Computed values

EAM (force field) gives rhombohedral Ni3Fe (R-3m) ((11-20) biaxial strain, ε = +1%) a cell volume per atom of 10.9 Å³ per atom. When unstrained Ni3Fe (Pm-3m) is measured, the volume is 11.14 Å³/atom (diffraction).

DFT (PBEsol) gives orthorhombic Pb2ZrHfO6 (Pmm2) a cell volume per atom of 14.3 Å³ per atom.

DFT (r2SCAN) predicts that BN (F-43m) (-1.6% biaxial strain in the (001) plane) has a cell volume per atom of 5.7 Å³ per atom. As measured, unstrained BN (F-43m) has a volume of 5.91 Å³/atom (diffraction).

DFT (PBEsol) gives rhombohedral TiCrC (R3m) a cell volume per atom of 11.0 Å³ per atom.

revPBE predicts that rock-salt CaS (Fm-3m) has a cell volume per atom of 23.9 Å³ per atom. As measured, it has a volume of 23.03 Å³/atom (diffraction).

SevenNet-0 (machine-learned potential) predicts that orthorhombic Si2GeSn (Pmma) has a cell volume per atom of 24.3 Å³ per atom.

DFT (r2SCAN) gives tetragonal CaAl2HfO6 (I-42m) a cell volume per atom of 9.7 Å³ per atom.

GFN1-xTB (tight binding) predicts that trigonal NbW2MoS8 (P3m1) ((0001) biaxial strain, ε = -0.8%) has a cell volume per atom of 16.8 Å³ per atom.

PET-MAD-S 1.6 (machine-learned potential) gives trigonal HfZrTaN3 (P3m1) (at 5 GPa) a cell volume per atom of 11.3 Å³ per atom.

LAK gives hexagonal chromium nitride (P-6m2) a cell volume per atom of 8.2 Å³ per atom. In the lab, CrN (Fm-3m) shows a volume of 8.92 Å³/atom (diffraction).

SCAN gives tetragonal rutile tin dioxide a cell volume per atom of 12.0 Å³ per atom. When SnO2 (P42/mnm) is measured, the volume is 11.91 Å³/atom (diffraction).

DFT (r2SCAN) predicts that monoclinic Cu2In3 (C2/m) (at 5 GPa) has a cell volume per atom of 18.2 Å³ per atom.

GFN1-xTB (tight binding) predicts that wurtzite aluminum phosphide has a cell volume per atom of 21.5 Å³ per atom.

MACE-MPA-0 (machine-learned potential) predicts that orthorhombic BaSrHf2O6 (Cmmm) has a cell volume per atom of 14.5 Å³ per atom.

non-SCC DFTB (tight binding) gives trigonal C2Si (P3m1) ((0001) biaxial strain, ε = -1.2%) a cell volume per atom of 9.0 Å³ per atom.

DFT (r2SCAN) gives TiCoSi (P-62m) (+0.5% biaxial strain in the (0001) plane) a cell volume per atom of 12.8 Å³ per atom.